r²SCAN gives Sc2Ge2O7 (space group C2/c) (remark: without LO-TO splitting) a top zone-centre optical mode of 854 cm⁻¹. r²SCAN predicts that AgInGeSe4 (space group I-4) (remark: without LO-TO splitting) has a top zone-centre optical mode of 288 cm⁻¹. r2SCAN+rVV10 gives Pb2BaF6 (space group I4/mmm) (remark: without LO-TO splitting) a top zone-centre optical mode of 338 cm⁻¹. r2SCAN+rVV10 gives R-Nb2O5 (remark: without LO-TO splitting) a top zone-centre optical mode of 831 cm⁻¹. In the lab, Nb2O5 (C2/m) shows a highest zone-centre phonon of 995 cm⁻¹ (N, 298 K). r²SCAN predicts that γ-CaSO4 (space group P6_222) (remark: without LO-TO splitting) has a top zone-centre optical mode of 1172 cm⁻¹. When CaSO4 (Cmcm) is measured, the highest zone-centre phonon is 1160 cm⁻¹ (Raman). r²SCAN gives CaO2 (space group C2/c) (remark: without LO-TO splitting) a top zone-centre optical mode of 892 cm⁻¹. r²SCAN gives Tb2Ca3Si3O12 (space group Ia-3d) (remark: without LO-TO splitting) a top zone-centre optical mode of 977 cm⁻¹. r²SCAN gives Lu2TeS2 (space group R-3m) (remark: without LO-TO splitting) a top zone-centre optical mode of 258 cm⁻¹. r2SCAN+rVV10 predicts that Pb2P2S6 (space group P2_1/c) (remark: without LO-TO splitting) has a top zone-centre optical mode of 590 cm⁻¹. r2SCAN+rVV10 predicts that PdCsPSe4 (space group I4/mcm) (remark: without LO-TO splitting) has a top zone-centre optical mode of 466 cm⁻¹. r²SCAN gives Na2Al2Si3O10·2H2O (space group Fdd2) (remark: without LO-TO splitting) a top zone-centre optical mode of 3705 cm⁻¹. r²SCAN gives VAlSr2O6 (space group Fm-3m) (remark: without LO-TO splitting) a top zone-centre optical mode of 813 cm⁻¹.